DFT results

Crystal, Symmetry, Case, Method, Remark, Result, lab value
As2Se3, -, "sheet, +1.2% uniaxial strain along a shortest lattice vector", DFT-PBEsol, -, ionization potential 5.2 eV, -
trigonal Te, -, +0.5% uniaxial strain along [1-100], PBE+D3(BJ), -, average volume per atom 32 Å³/atom, unstrained Te (P3121): volume = 33.94 Å³/atom (diffraction)
HfSSe, "P3m1, #156", -, HSE06@PBE, -, theoretical energy gap 1.4 eV, -
ordered GaP₀.₂As₀.₈, "R3m, #160", +0.5% biaxial strain in the (0001) plane, DFT-PBEsol, -, average volume per atom 22 Å³/atom, -
ordered W₀.₇₅Mo₀.₂₅SSe, "Pm, #6", -, GFN1-xTB (tight binding), -, average electron effective mass 0.89 m₀, -
VNbS₄, "Cmmm, #65", -, DFT-PBEsol, -, formation energy from the elements -0.9 eV/atom, -
CdZnS2, Ima2, -4.5% biaxial strain in the (100) plane, r2SCAN+rVV10, -, average electron effective mass 0.17 m₀, -
rutile (TiO₂), -, -, GFN1-xTB (tight binding), without LO-TO splitting, maximum zone-center phonon frequency (no LO-TO splitting) 668 cm-1, "highest zone-centre phonon = 826 cm⁻¹ (rutile, single crystal, B2g mode)"
PbCdSe2, R-3m, -, DFT-r2SCAN, doubtful: it includes the strain energy of another functional's geometry, formation energy from the elements -0.7 eV/atom, -
Ti3Mo5N8, Pmm2, +3% uniaxial strain along [001], DFT-r2SCAN, -, unit cell dimension a 2.842 angstrom; b 11.11 angstrom; c-axis lattice parameter 5.092 angstrom; density 7.596 g cm⁻³; average nearest-neighbor distance 2.151 angstrom; smallest first-neighbour distance of titanium 2.150 angstrom, -
As₂PCl, "P3m1, #156", on the lattice of As2PBr, PBE+D3(BJ), -, average nearest-neighbor distance 2.534 angstrom; first-shell ⟨d⟩ at the Cl site 2.826 angstrom, -
cubic InN, -, -, PBE+D3, -, polycrystalline shear wave velocity 2.761 km s⁻¹; Θ_D (elastic) 367.4 K, InN (P63mc): Debye temperature = 660 K (298 K)